Calculated properties

Q: What does r2SCAN+rVV10 give for orthorhombic Cs2Te2 (space group Immm, orthorhombic)?
A: The volume per atom is 54.1 Å³ per atom.

Task: estimate the r2SCAN+rVV10 result for cubic Mn3As2 (space group Pn-3m, cubic).
Answer: volume per atom 19.9 Å³ per atom

Task: estimate the r2SCAN+rVV10 result for monoclinic NaAsSeS (space group Cc, monoclinic).
Answer: volume per atom 24.2 Å³ per atom

Q: What does r2SCAN+rVV10 give for KTi2Sb2H (space group P4/mmm)?
A: The volume per atom is 22.8 Å³ per atom.

Q: What does DFT-r2SCAN give for orthorhombic Sn2AuCs2 (space group Cmcm, orthorhombic)?
A: The volume per atom is 45.5 Å³ per atom.

Q: What does r2SCAN+rVV10 give for trigonal Tb5O4I3Cl4 (space group P3, trigonal)?
A: The volume per atom is 26.3 Å³ per atom.

Q: What does DFT-r2SCAN give for tetragonal AuSrSi3 (space group P4/nmm, tetragonal)?
A: The volume per atom is 19.5 Å³ per atom.

Experimentally, KHF2 (I4/mcm) has a volume of 13.68 Å³/atom (diffraction).
Q: What does DFT-HSE06 give for orthorhombic KHF2 (space group Pnnm, orthorhombic)?
A: The volume per atom is 16.6 Å³ per atom.

Task: estimate the DFT-PBEsol result for tetragonal Ni2ZrP2 (space group I4/mmm, tetragonal).
Answer: volume per atom 12.7 Å³ per atom

Q: What does DFT-r2SCAN give for BiI2Cl (space group C2/m)?
A: The volume per atom is 41.8 Å³ per atom.

In the lab, NaBO2 (R-3c) shows a volume of 11.08 Å³/atom (diffraction).
Q: What does r2SCAN+rVV10 give for orthorhombic NaBO2 (space group Cmc2_1, orthorhombic)?
A: The volume per atom is 12.5 Å³ per atom.

Task: estimate the DFT-r2SCAN result for KNi2S3 (space group R-3m).
Answer: volume per atom 20.2 Å³ per atom

Experiment gives GaF3 (R-3c) a volume of 11.77 Å³/atom (293 K, diffraction).
Task: estimate the r2SCAN+U result for α-GaF3.
Answer: volume per atom 11.5 Å³ per atom

Q: What does r2SCAN+rVV10 give for Y2GaI2 (space group P-3m1)?
A: The volume per atom is 31.9 Å³ per atom.

Q: What does r2SCAN+rVV10 give for rhombohedral YSbBr6 (space group R-3, rhombohedral)?
A: The volume per atom is 31.9 Å³ per atom.

Q: What does DFT-PBEsol give for cubic TcNaO3 (space group Pm-3m, cubic)?
A: The volume per atom is 11.1 Å³ per atom.

Task: estimate the DFT-r2SCAN result for LuAu3 (space group Pmmn).
Answer: volume per atom 19.0 Å³ per atom

Task: estimate the DFT-r2SCAN result for hexagonal TcZrSi (space group P-62m, hexagonal).
Answer: volume per atom 16.0 Å³ per atom

Task: estimate the r2SCAN+rVV10 result for rhombohedral AlGeTe (space group R-3m, rhombohedral).
Answer: volume per atom 28.1 Å³ per atom

As measured, CoZr2 (I4/mcm) has a volume of 18.62 Å³/atom (diffraction).
Task: estimate the DFT-r2SCAN result for tetragonal CoZr2 (space group I4/mcm, tetragonal).
Answer: volume per atom 18.4 Å³ per atom

Task: estimate the r2SCAN+rVV10 result for trigonal Zr2MnLi2Br12 (space group P-31m, trigonal).
Answer: volume per atom 28.2 Å³ per atom

Task: estimate the DFT-r2SCAN result for orthorhombic CoVB2 (space group Pnma, orthorhombic).
Answer: volume per atom 8.5 Å³ per atom

Q: What does DFT-r2SCAN give for orthorhombic GaMgLi (space group Pnma, orthorhombic) (no spin)?
A: The volume per atom is 17.6 Å³ per atom.

Q: What does DFT-r2SCAN give for NaCu3Te2 (space group C2/m)?
A: The volume per atom is 21.6 Å³ per atom.

Task: estimate the DFT-HSE06 result for BeCN2 (space group Cm).
Answer: volume per atom 10.9 Å³ per atom

Task: estimate the DFT-r2SCAN result for monoclinic Ag3PdSr2 (space group Cm, monoclinic).
Answer: volume per atom 24.6 Å³ per atom

Q: What does r2SCAN+rVV10 give for CrB-type HfAl (space group Cmcm)?
A: The volume per atom is 18.6 Å³ per atom.

Q: What does DFT-PBE give for orthorhombic OsMgB4 (space group Cmmm, orthorhombic)?
A: The volume per atom is 9.6 Å³ per atom.

Task: estimate the DFT-r2SCAN result for SrCuSn2Ge (space group I4mm).
Answer: volume per atom 23.7 Å³ per atom

Task: estimate the r2SCAN+rVV10 result for tetragonal SnInCuTe4 (space group I-4, tetragonal).
Answer: volume per atom 32.5 Å³ per atom

Task: estimate the DFT-r2SCAN result for tetragonal Ni4LaSrP4 (space group P4/nmm, tetragonal).
Answer: volume per atom 16.4 Å³ per atom

Q: What does DFT-PBEsol give for Ba3BiN (space group Pm-3m)?
A: The volume per atom is 32.7 Å³ per atom.